| formula | space group | system | theory | remark | result | experiment |
|---|---|---|---|---|---|---|
| Ba3Si4B4O17 | P-1 | - | r2SCAN meta-GGA | - | enthalpy of formation -3.02 eV/atom | - |
| Tb2S3 | R-3c | - | HSE06 hybrid DFT | 4f levels left out | computed VBM–CBM gap 3.33 eV | - |
| RbMnCl4 | R-3 | - | DFT (PBE) | - | volume 29.9 A^3/atom | - |
| AlO(OH) | Pmn21 | - | r2SCAN+U | - | computed direct band gap 6.86 eV | - |
| CsPd2F5 | Imma | - | r2SCAN meta-GGA | - | largest altermagnetic band splitting 0.33 eV; mean altermagnetic spin-splitting energy ⟨ΔE⟩ 0.048 eV; energy of the lowest non-altermagnetic order relative to the lowest altermagnetic order 3.3 meV per magnetic atom | - |
| LaAgBi2 | P4/nmm | - | r2SCAN meta-GGA | - | density ρ 9.63 g/cm3; decomposition energy ΔE_d (compound minus competing phases) -28 meV/atom; E_coh 3.53 eV/atom; D(E_F) 0.279 per eV per atom | - |
| orthorhombic YMnO3 | Pnma | gap: HSE06, wavelength: 589, thickness: 500 | r2SCAN+U with independent particles and HSE06's gap, where absorption reaches 1 per μm | 0.77 eV above the gap | photon energy at α = 1 × 10⁴ cm⁻¹ 2.68 eV | - |
| Ti3Sn | Pm-3n | no spin | r2SCAN meta-GGA | - | enthalpy of formation -0.31 eV/atom | - |
| NaHSO4·H2O | Cc | start: r²SCAN | G₀W₀@r2SCAN | - | minimum direct band gap E_g (G0W0 on r2SCAN) 9.69 eV; ΔE_g (direct minus fundamental, G0W0 from r²SCAN) 0.00 eV | - |
| Rb4Mg2FeCl11 | Amm2 | - | r2SCAN+U+rVV10 | - | maximum magnetic moment on an individual atom 3.89 Bohr magnetons; magnetisation μ_0M 0.00 T; ferromagnetic stabilization energy relative to the lowest competing magnetic order -159.7 meV per magnetic atom | - |
| TiRuIrO6 | P42nm | - | r2SCAN meta-GGA | - | maximum magnetic moment on an individual atom 0.88 Bohr magnetons; magnetisation μ_0M 0.12 T; magnitude of the spin polarisation of the Fermi-level density of states 21 %; ferromagnetic stabilization energy relative to the lowest competing magnetic order 57 meV per magnetic atom | - |
| Cs2TcI4Cl2 | I4/mmm | - | r2SCAN+rVV10 | - | magnetic moment per atom 0.00 Bohr magnetons per atom | - |
| Pd3PtPb2Bi2 | Cm | - | r2SCAN meta-GGA | - | density ρ 13.17 g/cm3; decomposition energy ΔE_d (compound minus competing phases) 35 meV/atom; E_coh 3.79 eV/atom; D(E_F) 0.32 per eV per atom | - |
| RaPbCl6 | R-3 | - | r2SCAN+rVV10 | - | density ρ 4.94 g/cm3; decomposition energy ΔE_d (compound minus competing phases) 25 meV/atom; E_coh 3.27 eV/atom | - |
| BiSI | F-43m | - | r2SCAN meta-GGA | - | enthalpy of formation -0.48 eV/atom | BiSI (Pnma): formation enthalpy = -120 kJ/mol, or -0.42 eV per atom (at 298 K, by electromotive force measurements) |
| NdGa2Al2 | I4/mmm | - | r2SCAN meta-GGA | - | density ρ 5.72 g/cm3; decomposition energy ΔE_d (compound minus competing phases) 3 meV/atom; D(E_F) 0.41 per eV per atom | - |
| InAsF6 | R-3 | - | r2SCAN+rVV10 | - | magnetic moment per atom 0.00 Bohr magnetons per atom | - |
| CoO2 | R-3m | - | r2SCAN+U | - | volume 10.5 A^3/atom | CoO2 (Cm): volume = 10.12 Å³/atom (diffraction) |
| RbAgTa2O6 | Fm-3m | - | r2SCAN meta-GGA | - | O p-orbital contribution to the top of the valence band 69 %; fraction of silver d states at the valence band edge 29 % | - |
| Sc2Rh3Ge | P63/mmc | - | r2SCAN meta-GGA | - | density ρ 8.09 g/cm3; decomposition energy ΔE_d (compound minus competing phases) 66 meV/atom; E_coh 5.62 eV/atom; D(E_F) 0.59 per eV per atom | - |
| MnGa3As4 | I-42m | - | DFT (PBE) | - | enthalpy of formation -0.19 eV/atom | - |
| Tl2AgTaTe4 | I-42m | - | r2SCAN+rVV10 | - | computed direct band gap 0.92 eV | - |
| CaZrN2 | R-3m | - | r2SCAN, from the elastic constants | - | v_L (polycrystal) 8.42 km/s; polycrystalline transverse sound velocity 5.17 km/s; elastic Debye temperature 717 K | - |
| Cs3Mn4Fe2Sb6 | C2/m | - | r2SCAN meta-GGA | - | volume 31.0 A^3/atom | - |